DFT results

We ran optB88-vdW on Ti at the Hf position in ordered Hf0.5Zr0.5V2 [F-43m] (1 out of 4) (remark: doubtful: it includes the strain energy of another functional's geometry) and found that its substitutional energy is 0.22 eV.
We ran HSE06 on a neutral Cr monovacancy in CrAsSe [Pca21] (24-atom cell, chemical potentials of the pure elements) (remark: doubtful: it includes the strain energy of another functional's geometry) and found that its energy of formation is 3.96 eV.
We ran PET-OMat-S (machine-learned potential) on HfCrP [P-62m] and found that its elastic modulus C44 is 154.1 GPa, its Poisson's ratio νH in the Hill approximation is 0.226, its speed of sound (longitudinal, polycrystalline) is 5.967 km/s, its transverse acoustic velocity vT in polycrystalline form is 3.550 km/s and its Debye temperature (elastic) is 482.3 K.
We ran PBEsol on ZrSnO4 [C2/c] and found that its formation energy is -2.57 eV atom⁻¹.
When Ag substituting for Cu in LaCu3O4 [Pm-3n] (1 in 12) is calculated with r2SCAN, the a is 5.771 Å, the ⟨d⟩ from the doped site to its 4 NNs is 2.317 Å and the relative variation of the volume per atom is 1.498 %.
We ran TPSS on a 2D form of ordered Sn0.5Ge0.5Se0.625Te0.375 [Pm] (thickness of 2 layers) (remark: doubtful: the cells may differ in a second way, such as a distortion that only some of them made, so their differences needn't come from the stated change) and found that its hole effective mass (harmonic mean over directions) is 0.245 mₑ.
When RbCa2Cl5 [Immm] is calculated with PBEsol, the lowest q = 0 optical phonon frequency ν_opt (minus sign if imaginary) is 40.52 cm-1.
When BaCa3Sb2O [I4mm] is calculated with HSE06, the theoretical E_gap is 1.39 eV.
We ran HISS on a neutral Pd monovacancy (site 4 of 5) in CrPd14Te [P4/mmm] (32 atoms per supercell) and found that its largest local magnetic moment (spin contribution) is 3.751 μ_B.
When Ca5Ir3O12 [P-62m] is calculated with PBEsol, the a is 9.312 Å, the lattice parameter c is 3.191 Å, the crystallographic density Dx is 6.716 g/cc, the mean nearest-neighbour (NN) spacing is 2.077 Å and the average nearest-neighbor distance for oxygen atoms is 1.983 Å. Measurements on it find a = 9.427, c = 3.195 Å (powder XRD).
When Al4CO4 (aluminum tetraoxycarbide) [Cmc21] is calculated with MACE-MPA-0+D3(BJ) (machine-learned potential), the formation energy is -2.43 eV atom⁻¹. In experiments on it, the formation enthalpy is -2303 kJ/mol (powder, 298.15 K, vapour pressure measurements).
We ran r2SCAN on Pb3CdSnS5 [R3m] and found that its formation energy is -0.62 eV atom⁻¹.